- Mg1 S1 Se1 Zn1 in No. 10: DFT-r2SCAN theoretical band gap 0.00 eV
- Ir1 Mo2 Pt5 in No. 38, -2% biaxial strain in the (001) plane: DFT-r2SCAN longest distance from Mo to its first shell of neighbours 2.807 Å, strain normal to the (001) plane 1.914 %
- N1 O1 Ti10 in No. 2, -1% uniaxial strain along [001]: DFT-PBEsol volume 14.5 Å³ per atom
- Al3 As7 Ga1 In1 Y2 in No. 8: DFT-HSE06 theoretical band gap 1.67 eV
- Co2 Ta1 in No. 227, -3% uniaxial strain along [111]: SevenNet-l3i5 (machine-learned potential) volume 12.6 Å³ per atom [expt.: unstrained Co2 Ta1 (Fd-3m): volume 12.59 Å³/atom (diffraction)]
- Ag1 La2 O1 P2 in No. 12: SevenNet-0 (machine-learned potential) (remark: without LO-TO splitting) top optical phonon 358 cm⁻¹
- Hg3 S3 Te4 Zn4 in No. 160: DFT-r2SCAN volume 27.4 Å³ per atom
- Ta3Ru3Ga2 in R3m: DFT-PBEsol volume 15.0 Å³ per atom